PBEsol predicts that SnGeSi2O8 (Pm) has a minimum distance from Si to its nearest neighbors of 1.780 angstrom and a d_max from Si to its first coordination shell of 1.856 angstrom.

PBE predicts that tetragonal Bi2MnFeO6 (P4/mmm) (at 8 GPa) has an a-axis length of 3.804 angstrom, a c lattice constant of 7.695 angstrom, a density of 9.314 g/cm3, an average nearest-neighbor distance ⟨dNN⟩ of 2.059 angstrom, a minimum distance from Mn to its nearest neighbors of 1.902 angstrom and a d_max from Mn to its first coordination shell of 1.904 angstrom.

PBE predicts that monoclinic ordered Sn0.5Si2.5Ge2C (Cm) (+2.4% uniaxial strain along [100]) has a volume of 18.9 A^3/atom.

PBE gives trigonal Li2F (P-3m1) a volume of 12.3 A^3/atom.

r2SCAN gives NbSiC2 (P3m1) a density of states within about 0.2 eV of the Fermi energy of 0.331 states/eV per atom.

PBEsol gives tetragonal Fe7IrMnNi5 (P4mm) (remark: doubtful) a formation energy from the elements of -0.02 eV atom⁻¹.

LDA gives Hf2ZrTiN4 (Cm) (-1.5% biaxial strain in the (001) plane) an a-axis length of 10.20 angstrom, a b-axis length of 3.080 angstrom, a c lattice constant of 5.485 angstrom, a density of 10.82 g/cm3, an average nearest-neighbor distance ⟨dNN⟩ of 2.165 angstrom and a minimum distance from Hf to its nearest neighbors of 2.165 angstrom.

MACE-MPA-0 (machine-learned potential) gives hexagonal Na2AgSn (P63/mmc) a lowest zone-center optical phonon frequency (negative if imaginary) of 34.50 cm⁻¹.

PBE predicts that tetragonal ordered Fe2Sb0.5P0.5 (P4mm) has a formation energy from the elements of -0.06 eV atom⁻¹.

PBE predicts that rhombohedral ordered In0.5Ga0.5Bi (R3m) has a volume of 37.2 A^3/atom.

PBEsol gives a 2D sheet of BiSBr (-0.75% biaxial strain in its plane) (remark: without LO-TO splitting) a highest-frequency Γ mode without LO–TO splitting of 242 cm⁻¹.

LDA gives CaLi9Co2 (P6/mmm) a density of states within about 0.4 eV of the Fermi energy of 0.813 states/eV per atom, a spin polarization near EF of -38.57 % and a maximum local spin moment of 1.135 Bohr magnetons.

optB86b-vdW predicts that alpha-CsPbCl3 has a calculated electronic band gap of 2.09 eV.

HSE06@PBE gives SiO2 (P6222) (-1% biaxial strain in the (10-10) plane) a calculated electronic band gap of 7.56 eV. Experiment gives unstrained SiO2 (phase not stated) a band gap of 8.8 eV.

PW91 predicts that CsCl-type RuSi (Pm-3m) (on the lattice of RuAl) has a calculated electronic band gap of 0.00 eV. In experiments on unstrained RuSi (P213), the band gap is 0.26 eV (electrical transport).

r2SCAN gives HfZrSi3 (Cc) (-3.6% biaxial strain in the (001) plane) a d_max from Si to its first coordination shell of 3.489 angstrom and a strain along the (001) plane normal of 6.589 %.

r2SCAN+D3(BJ) gives trigonal PtBi2 (P31m) a volume of 25.9 A^3/atom. Measurements on PtBi2 (Pa-3) find a volume of 25.09 Å³/atom (diffraction).

r2SCAN gives monoclinic Al6Te7 (P21/m) (remark: doubtful: it includes the strain energy of another functional's geometry) a formation energy from the elements of -0.31 eV atom⁻¹.

vdW-DF-cx predicts that ZrSi (P63/mmc) (remark: doubtful) has a density of states within about 0.2 eV of the Fermi energy of 0.199 states/eV per atom.

PBE predicts that monoclinic CaFeSi2O6 (C2/c) (spins ferromagnetic) has a maximum local spin moment of 3.755 Bohr magnetons.

PBEsol predicts that hexagonal Pd3Ir3GeSi2 (P-6) has a density of states within about 0.2 eV of the Fermi energy of 0.670 states/eV per atom.

r2SCAN gives AgIn (P-6m2) (+2.25% uniaxial strain along [11-20], other dimensions held) (remark: without LO-TO splitting) a highest-frequency Γ mode without LO–TO splitting of 142 cm⁻¹.

MS2 gives MnZn3 (P4/mmm) a density of states within about 0.4 eV of the Fermi energy of 0.377 states/eV per atom and a maximum local spin moment of 2.949 Bohr magnetons. Experimentally, MnZn3 (α) has an ordered moment of 2.5 μB (for Mn, neutron diffraction).

LDA (VWN) gives cubic Co2MnGe (Fm-3m) a magnetic moment per atom of 1.25 Bohr magnetons per atom. When it is measured, the saturation moment per atom is 1.272 μB (polycrystal, saturation magnetisation from M-H loops at 5 K).